CdSiF6 in R-3 by GGA-PBEsol → static dielectric constant κ 5
stibnite (Sb2S3) by PET-OMat-S+D3(BJ) (machine-learned potential) → lowest zone-centre optic mode frequency (negative when imaginary) 28.12 1/cm
Cd3ZnHgSe3Te2 in Cm by N12 → average volume per atom 30 Å³/atom
SnHfO4 in Pmn21 by HSE → calculated minimum direct band gap 4.110 eV
Y2Se3 in C2/m by PET-OMat-S (machine-learned potential) → E_f -1.9 eV atom⁻¹
Sc4InSiC2 in P-6m2 by HSE → calculated bandgap 0.0 eV
TaO in P4/nmm, ε_[001] = +2.4%, uniaxial by r²SCAN → average volume per atom 12 Å³/atom; vs experiment: unstrained TaO (Fm-3m): volume = 10.50 Å³/atom (diffraction)
rock-salt MgSe, ε_[111] = -1.5%, uniaxial by LDA → strain-induced change in total energy 1.681 meV per atom, applied uniaxial stress (σ > 0 for tension) -1.687 GPa
TaMoSi in P-62m by HSE → lowest zone-centre optic mode frequency (negative when imaginary) 96.44 1/cm
LuPb in Cmcm, lattice parameters set to ScPb values by HISS → lowest zone-centre optic mode frequency (negative when imaginary) 39.99 1/cm
Cd3Zn2S4Te in R3m by PET-MAD-S 1.6 (machine-learned potential) (remark: without LO-TO splitting) → highest-frequency Γ mode without LO–TO splitting 328 1/cm
Ta2Cu2Si2AsP in P4mm, on the lattice of Zr2Cu2Si2AsP by r2SCAN-L → density of states N(E) averaged over approximately EF ± 0.2 eV 0.413 states/eV per atom
AlNi in Cmmm by HISS → density of states N(E) averaged over approximately EF ± 0.4 eV 0.262 states/eV per atom
SnCu in R-3m by TPSS → E_f 0.1 eV atom⁻¹
Fr5HF4 in I4/m by HSE → calculated bandgap 3.8 eV
In3GaSe3S in Cm, at 2 gigapascals by PBEsol+D3(BJ) → calculated minimum direct band gap 0.625 eV